DFT results

With r2SCAN0, we obtain for BrOTi in Pmmn a calculated band gap of 3.43 eV. When it is measured, the optical gap is 2.0 eV (roughly, between 4 and 300 K, by optical transmittance, on a single crystal).

With HSEsol, we obtain for orthorhombic CsPbBr3 in Pnma a calculated band gap of 2.49 eV.

With CAM-B3LYP, we obtain for Cs2Hg6S7 in P4_2nm (based on the r²SCAN-rVV10 crystal structure) a calculated band gap of 4.01 eV. In experiments on Cs2Hg6S7 (P42nm), the band gap is 1.63 eV (tetragonal).

With r2SCAN0, we obtain for CdCsSe3Tb in Cmcm (remark: 4f levels left out) a calculated band gap of 4.07 eV. Experimentally, it has a band gap of 2.67 eV (single crystal, (010) face).

Calculations on alpha-FeP4 with HSE06+D3 yield a calculated band gap of 2.03 eV. When it is measured, the band gap is 0.32 eV (monoclinic, 300 K, thermal gap, twice the resistivity activation energy, resistivity vs temperature).

Calculations on NaP2S6Sm in P2_1/c with HSE06+D3 (remark: 4f levels left out) yield a calculated band gap of 3.76 eV.

With LAK, we obtain for Cr2K3P3S12 in P2_1/c (based on the r²SCAN-rVV10 crystal structure) a calculated band gap of 2.42 eV.

With QSGW with the vertex, we obtain for CsIO3 in R3m (at the r2SCAN geometry) a calculated band gap of 6.03 eV. In experiments on it, the band gap is 4.2 eV (powder).

With G0W0@PBE, we obtain for CdSe4SnTl2 in I-42m (based on the r²SCAN-rVV10 crystal structure) a calculated band gap of 1.37 eV. When CdSe4SnTl2 (I-42m) is measured, the band gap is 1.39 eV (optical).

With optB86b-vdW, we obtain for red bronze KMo3O9 in C2/m a calculated band gap of 0.69 eV.

Calculations on fluorite CdF2 with DFT-HSE06 yield a calculated band gap of 5.12 eV. In the lab, CdF2 (Fm-3m) shows a band gap of 8.0 eV (approximate value).

With evGW0, we obtain for C in Fd-3m (at the r2SCAN geometry) a calculated band gap of 5.88 eV. In experiments on it, the band gap is 5.4 eV (diamond, 0 K).

Calculations on hexagonal perovskite Ba5O15Ta4 (at the r2SCAN geometry) with DD-RSH-CAM with spin-orbit coupling yield a calculated band gap of 5.55 eV. In experiments on it, the band gap is 3.9 eV (layered perovskite type, powder).

With PBE0, we obtain for chalcopyrite AlCuSe2 in I-42d a calculated band gap of 2.93 eV. When it is measured, the band gap is 2.67 eV (295 K).

Calculations on hexagonal La2O2S in P-3m1 with rVV10 yield a calculated band gap of 2.92 eV.

With PBE0, we obtain for half-Heusler BiGdPd a calculated band gap of 0.91 eV. When it is measured, the band gap is 0.08 eV (polycrystal, Arrhenius slope of high-temperature resistivity).

Calculations on M-type hexaferrite BaFe12O19 with DFT-HSE06 yield a calculated band gap of 2.72 eV.

Calculations on rock-salt LaN in Fm-3m with rev-vdW-DF2 yield a calculated band gap of 0.00 eV.

Calculations on orthorhombic FeO3Y in Pnma (based on the r²SCAN + U crystal structure) with B3LYP yield a calculated band gap of 3.55 eV. Measurements on it find a band gap of 2.58 eV.

With DD-r2SCANH, we obtain for Ba3Er2P4S16 in Pbcn (at the r2SCAN geometry) (remark: 4f levels left out) a calculated band gap of 4.10 eV.

Calculations on YLF (F4LiY) (at the r2SCAN geometry) with G0W0@r2SCAN yield a calculated band gap of 12.46 eV. When it is measured, the optical gap is 10.5 eV (host band transition energy).

Calculations on CaB6 in Pm-3m with AM05 yield a calculated band gap of 0.00 eV. As measured, CaB6 (Pm-3m) has a band gap of 1.15 eV (cubic hexaboride, single crystal, ARPES combined with RIXS and x-ray absorption).

With G0W0@r2SCAN+U with spin-orbit coupling, we obtain for VMoO5 in P4/n (on the r2SCAN+U+rVV10 structure) a calculated band gap of 2.70 eV. Measurements on it find an optical gap of 0.9 eV (direct allowed extrapolation, lower of two edges, photoacoustic spectroscopy).

With DFT-r2SCAN, we obtain for CrO4Y in I4_1/amd a calculated band gap of 0.00 eV.

Calculations on InNaSe2 in R-3m with vdW-DF-cx yield a calculated band gap of 1.03 eV.

Calculations on thiospinel Cr2FeS4 with B3LYP yield a calculated band gap of 2.15 eV.

With DFT-r2SCAN, we obtain for alpha-NiS a calculated band gap of 0.67 eV. Experiment gives it a band gap of 0.15 eV (hexagonal NiAs-type, low-temperature phase, single crystal, optical reflectivity).

Calculations on CaZnOS in P63mc (on the r2SCAN structure) with G0W0@r2SCAN yield a calculated band gap of 4.56 eV. Measurements on it find a band gap of 4.27 eV (powder, diffuse reflectance).

With PBE0, we obtain for I2O6Pd in Pbca a calculated band gap of 3.87 eV.

Calculations on Ge3O11Pb5 in P3 with HSE06, corrected for spin-orbit coupling yield a calculated band gap of 3.46 eV. Experiment gives it a band gap of 3.2 eV (single crystal, approximate).

With r2SCANh, we obtain for α-Cd3P2 (at the r2SCAN geometry) a calculated band gap of 0.82 eV. When it is measured, the band gap is 0.5 eV.

With mTASK, we obtain for O11Pr2Te4 in C2/c (at the r2SCAN geometry) (remark: 4f levels left out) a calculated band gap of 4.82 eV.